DFT results

Calculations on Al6AsP2Sb3 (Cm) with PET-OMat-S (machine-learned potential) yield a polycrystalline shear modulus in the Voigt-Reuss-Hill approximation of 32.21 GPa, a VRH Young's modulus of 81.62 GPa, a highest Gamma-point phonon wavenumber of the calculated cell of 396.4 1/cm and a mixing energy relative to Al2AsSb and Al2PSb in the R3m structure of -0.857 meV per atom.
Experiment gives W0.5Mo0.5S2 (alloy, P63/mmc) an optical gap of 1.87 eV (1 layer, reflectance contrast at room temperature). With HSE06@PBE, we obtain for a nanosheet of ordered W0.5Mo0.5S2 (Pm) (4-layer) a calculated electronic band gap of 1.44 eV.
Calculations on RbSmTe2 (R-3m) with PBEsol yield a calculated electronic band gap of 0.00 eV.
In the lab, NaTaO3 (Pnma) shows a formation enthalpy of -1378 kJ/mol (orthorhombic perovskite, powder, 298 K, oxide melt solution calorimetry with thermochemical cycle). With MACE-MPA-0 (machine-learned potential), we obtain for orthorhombic sodium tantalate (Pnma) a formation energy from the elements of -2.81 eV per atom.
Calculations on a (100)-oriented InGaS3 surface (C2/m) (8.0 Å thin film) with r2SCAN yield an electron affinity of 5.11 eV.
Calculations on PdZnAl6 (Pmmm) with optB88-vdW yield a near-Fermi-level density of states (DOS, window half-width ≈ 0.4 eV) of 0.342 states/eV per atom.
With HSE06@PBE, we obtain for a nanosheet of WSSe (Cm) (2-layer) (remark: doubtful) a VBM depth below vacuum of 5.30 eV.
Calculations on the (010) surface of SnIn (C2/m) (11.8 Å film) with PBEsol yield a surface formation energy of 0.44 J/m².
With r2SCAN, we obtain for Sc3AlN4 (R-3m) an a of 3.117 Å, a c of 30.41 Å, a crystal density of 4.242 g/cc, a ⟨dNN⟩ of 2.188 Å and a minimum distance between any two atoms of 2.121 Å.
Calculations on a (110)-oriented ordered Hf0.5Zr0.5O2 surface (I41/a) (7.1 Å thin film) with PBEsol yield a surface formation energy of 1.15 J/m².
With PBE, we obtain for a (100)-oriented ordered Ta0.5Nb0.5P surface (Imm2) (5.0 Å thin film) an E_vac − EF of 4.55 eV.
With r2SCAN, we obtain for ordered BaSi0.25Ge0.75O3 (P1) (remark: doubtful: it includes the strain energy of another functional's geometry) a formation energy from the elements of -2.70 eV per atom.
With RPBE, we obtain for a neutral Li interstitial defect in Na3SbO3 (I-43m) (28 atoms per supercell, pure elements as reference) (remark: doubtful: it includes the strain energy of another functional's geometry) a ΔEf of 1.23 eV.
With HSE06@PBE, we obtain for a (110)-oriented CsKO surface (F-43m) (11.7 Å thin film) an electron affinity of 1.02 eV.
Calculations on a neutral missing Ge atom (site 3 of 3) in ordered NbMoGe1.5Si2.5 (Amm2) (36 atoms/cell) with LDA yield a near-Fermi-level density of states (DOS, window half-width ≈ 0.4 eV) of 0.399 states/eV per atom.
With HSE06@PBE, we obtain for a (100)-oriented ordered Sn0.25Si0.75 surface (C2/m) (H-passivated thin film, t = 9.9 Å) a calculated lowest direct bandgap of 1.586 eV.
Calculations on O substituting for N in LiCa3MgB3N6 (R-3m) (sublattice concentration 1/12) with r2SCAN yield a calculated maximum gap around the Fermi energy of 1.270 eV and a calculated highest occupied to lowest unoccupied eigenvalue gap of 0.542 eV.
With PBEsol, we obtain for CuZnCdScS4 (I-4) (remark: doubtful) a direction-averaged hole mass mh (harmonic mean) of 2.339 m0.
With LDA, we obtain for neutral antisite S on the W sublattice in a sheet of WS2 (tungsten disulfide) (in the tungsten-rich limit, using a cell of 36 atoms) (remark: doubtful: it includes the strain energy of another functional's geometry) a ΔEf of 7.30 eV.
Calculations on a neutral Li interstitial defect in CuZnS2 (P3m1) (in-plane strain: +2% biaxial, plane: (0001), cell size: 36 atoms, μi = μi(pure element)) with r2SCAN yield a ΔEf of -2.26 eV.
Calculations on neutral antisite Ga on the P sublattice (site 2 of 5) in Ga4Al2P5As (Pmm2) (48 atoms/cell) with r2SCAN (remark: doubtful: the moment doesn't fit the electron count, so bands are partly filled on this k-mesh) yield a net spin magnetisation per cell of 1.322 μ_B and a max. atomic spin moment ms of 0.129 μ_B.
Calculations on ordered Hg0.25Zn0.75Te0.5Se0.5 (Cm) with PBEsol (remark: doubtful: the gap is so narrow that the bands may be inverted) yield a CBM effective mass of 0.04 m0.
Calculations on Li2KAgF4 (I-4) with r2SCAN (remark: doubtful: it includes the strain energy of another functional's geometry) yield a formation energy from the elements of -2.56 eV per atom.
In experiments on MnO2 (Pnma), the volume is 9.85 Å³/atom (diffraction). Calculations on ramsdellite manganese dioxide (Pnma) with PBEsol (remark: not the ground state) yield a V/N of 9.9 Å³/atom.